DFT results

Formula	Symmetry	Case	Method	Remark	Result	observed
PdO8ICl	R3	on the lattice of NiO8ICl	r2SCAN+rVV10	doubtful	electronic DOS in a window of about ±0.4 eV centered on the Fermi energy 0.488 states/eV per atom	-
CdCu2O4Sn	P-3m1, #164	under 16 GPa	PET-OMat-S (machine-learned potential)	-	average volume per atom 13.2 Å3/atom	-
NiSi4Ti	R-3m, #166	-	GGA-PBEsol	-	a-axis lattice constant 3.641 Å; c lattice constant 22.64 Å; density 4.195 g/cm3; mean nearest-neighbor separation 2.353 Å	-
AlB4N4P	R3m	-	LDA	-	electronic DOS in a window of about ±0.2 eV centered on the Fermi energy 0.048 states/eV per atom	-
Cl4Cs3Rb	Cmmm, #65	biaxially strained by +1% in the (001) plane	GGA-PBE	-	energy relative to the unstrained structure 0.619 meV/atom; mean in-plane stress σ∥ (positive = tensile) 0.364 GPa	-
NiPt	R-3m, #166	-	LDA (VWN)	-	electronic DOS in a window of about ±0.2 eV centered on the Fermi energy 1.639 states/eV per atom; average vF 3.099 10⁵ m/s; near-EF spin polarization -63.64 %; maximum spin magnetic moment on a single atom 0.779 Bohr magnetons	Ni0.5Pt0.5 (alloy, Fm-3m): ordered moment = 0.28 μB (for Ni, magnetic diffuse neutron scattering)
MoNbO4	Pmn21, #31	-	r2SCAN+rVV10	doubtful: it includes the strain energy of another functional's geometry	formation energy per atom -2.47 eV atom⁻¹	-
Co9NbTaTi	P4mm, #99	-	MACE-MPA-0 (machine-learned potential)	-	modulus of rigidity (Hill average) 102.5 GPa; Hill Young's modulus EH 265.6 GPa; elastic stiffness coefficient c11 307.9 GPa; elastic stiffness coefficient c12 172.0 GPa; elastic stiffness coefficient c13 174.6 GPa; elastic stiffness coefficient c33 289.2 GPa	-